Relaxed structures from a DFT study of cubic SrTiO3 (Pm-3m) with F on 4.17% of the O sites (2.1×10²¹ cm⁻³); periodic array of neutral dopants, at the undoped r2SCAN lattice

They can include metastable forms, forms that only their symmetry keeps from distorting, and reference structures, such as a clean host or a free molecule. Many lattices were held, and may come from another functional.

A doped cell (Sr8Ti8O23F), relaxed in r2SCAN on the undoped crystal's lattice:
{"group": "P4/mmm", "cell": {"a": 7.813, "c": 7.813}, "sites": [["F", "1a", 0, 0, 0], ["O", "1b", 0, 0, 0.5], ["O", "1c", 0.5, 0.5, 0], ["O", "1d", 0.5, 0.5, 0.5], ["O", "2e", 0, 0.5, 0.5], ["O", "2f", 0, 0.5, 0], ["O", "8s", 0, 0.2475, 0.246], ["O", "8t", 0.2501, 0.5, 0.2501], ["Sr", "4j", 0.2538, 0.2538, 0], ["Sr", "4k", 0.2545, 0.2545, 0.5], ["Ti", "2g", 0, 0, 0.2627], ["Ti", "2h", 0.5, 0.5, 0.2498], ["Ti", "4i", 0, 0.5, 0.249]]}

A doped cell (Sr8Ti8O23F, net moment 0.9 μB), relaxed in r2SCAN on the undoped crystal's lattice:
{"group": "P4/mmm", "cell": {"a": 7.813, "c": 7.813}, "sites": [["F", "1a", 0, 0, 0], ["O", "1b", 0, 0, 0.5], ["O", "1c", 0.5, 0.5, 0], ["O", "1d", 0.5, 0.5, 0.5], ["O", "2e", 0, 0.5, 0.5], ["O", "2f", 0, 0.5, 0], ["O", "8s", 0, 0.2475, 0.246], ["O", "8t", 0.2501, 0.5, 0.2501], ["Sr", "4j", 0.2538, 0.2538, 0], ["Sr", "4k", 0.2545, 0.2545, 0.5], ["Ti", "2g", 0, 0, 0.2627], ["Ti", "2h", 0.5, 0.5, 0.2498], ["Ti", "4i", 0, 0.5, 0.249]]}
